Q: What does HSE06 give for SrSF (C2/m)?
A: The atomic volume is 19.9 Å^3/atom.

Q: What does LDA give for V2CGe (R-3m)?
A: The atomic volume is 11.5 Å^3/atom.

Task: estimate the r2SCAN+SOC result for indium gallium aluminum antimonide (In2GaAlSb4) (I-4).
Answer: atomic volume 32.0 Å^3/atom

Task: estimate the SOGGA11 result for Ag2In (C2/c).
Answer: atomic volume 20.3 Å^3/atom

Task: estimate the r²SCAN result for CaHe2TiF6 (Fm-3m).
Answer: atomic volume 14.0 Å^3/atom

As measured, unstrained TiRh3 (Pm-3m) has a volume of 13.96 Å³/atom (diffraction).
Task: estimate the PET-OMAD-S (machine-learned potential) result for L12 TiRh3 (+1.5% uniaxial strain along [001]).
Answer: atomic volume 13.8 Å^3/atom

Q: What does PET-OMat-S (machine-learned potential) give for K2N3Br (P4/mbm)?
A: The atomic volume is 22.8 Å^3/atom.

Task: estimate the r²SCAN result for manganese iron arsenide (MnFeAs4) (P2/m) (remark: doubtful: it relaxed to a cell whose proportions differ from the given one's by over 8%).
Answer: atomic volume 16.6 Å^3/atom